{"compound": "GeSiO4", "space_group": "F222", "method": "PBE", "volume [Å³/atom]": 15.3}
{"compound": "thortveitite-type Cd2V2O7", "method": "PET-OMat-S (machine-learned potential)", "volume [Å³/atom]": 14.9, "observed": "Cd2V2O7 (P-1): volume = 12.79 Å³/atom (296 K, diffraction)"}
{"compound": "CdZnTe2", "space_group": "P3m1", "method": "SevenNet-l3i5 (machine-learned potential)", "volume [Å³/atom]": 33.0}
{"compound": "Cs3KAg2Bi2", "space_group": "Pm", "method": "SevenNet-0 (machine-learned potential)", "remark": "doubtful: it relaxed to a cell whose proportions differ from the given one's by over 8%", "volume [Å³/atom]": 43.6}
{"compound": "2H-Ag", "method": "PBE", "volume [Å³/atom]": 17.9, "observed": "volume = 17.81 Å³/atom (diffraction)"}
{"compound": "CsCl-type CeTe", "method": "MACE-MPA-0 (machine-learned potential)", "volume [Å³/atom]": 28.9, "observed": "CeTe (Fm-3m): volume = 31.95 Å³/atom (diffraction)"}
{"compound": "HfZrSiGeO8", "space_group": "I-4m2", "method": "PBE", "volume [Å³/atom]": 11.6}
{"compound": "TaNbC2", "space_group": "P4/mmm", "method": "PET-MAD-S 1.6 (machine-learned potential)", "volume [Å³/atom]": 11.2}